{"formula": "monoclinic Al₂B₃As₅", "sg": "Cm, no. 8", "case": "S-on-As substitution (site 4 of 5), 1 in every 15 substituted", "xc": "LDA", "substitution energy [eV]": 0.77}
{"formula": "monoclinic Ga₂Al₂P₂AsSb", "sg": "Cm, no. 8", "case": "(010) face, t_film = 8.0 Å", "xc": "PBEsol", "average nearest-neighbor distance ⟨dNN⟩ [Å]": 2.391, "geometric slab thickness excluding atomic radii [Å]": 7.119, "shortest nearest-neighbor distance [Å]": 2.326}
{"formula": "triclinic Si₃GeN₄O₂", "sg": "P1, no. 1", "xc": "WC", "remark": "doubtful: it includes the strain energy of another functional's geometry", "formation enthalpy [eV/atom]": -1.39}
{"formula": "Li4GeO4", "sg": "Cmcm", "observed": "volume 9.60 Å³/atom (diffraction)", "xc": "LDA", "volume [Å³/atom]": 9.3}
{"formula": "tetragonal FeCdO₂", "sg": "I4₁22, no. 98", "xc": "PBE", "remark": "doubtful: the cell and its end members may not have kept one structure", "mixing enthalpy with respect to P42/mmc FeO and P42/mmc CdO [meV per atom]": -45.29}
{"formula": "hexagonal TaSiC₂", "sg": "P6₃mc, no. 186", "xc": "PBE", "formation enthalpy [eV/atom]": -0.02}
{"formula": "Li3Ti8O16", "sg": "P-4m2", "case": "neutral O vacancy (site 2 of 4), 27-atom cell, from the pure elements", "xc": "MACE-MPA-0 (machine-learned potential)", "formation energy E_f [eV]": 5.37}
{"formula": "trigonal PdTeSe", "sg": "P3m1, no. 156", "case": "neutral Te vacancy defect, cell size N_atoms = 27", "xc": "r2SCAN", "electronic DOS in a window of about ±0.4 eV centered on the Fermi energy [states/eV per atom]": 0.453}